Calculated properties

| Formula | Symmetry | System | Method | Result | measured |
|---|---|---|---|---|---|
| Zn$_6$As$_3$BrCl$_2$ | P31m, trigonal | (10-10)-oriented surface, 18.5-Å-thick slab | PET-MAD-S 1.6 (machine-learned potential) | surface energy per unit area 0.17 J m-2 | - |
| MgLa$_2$TiO$_6$ | R-3, rhombohedral | - | PBEsol | volume 12.0 Å³/atom | MgLa2TiO6 (P21/c): volume = 12.10 Å³/atom (diffraction) |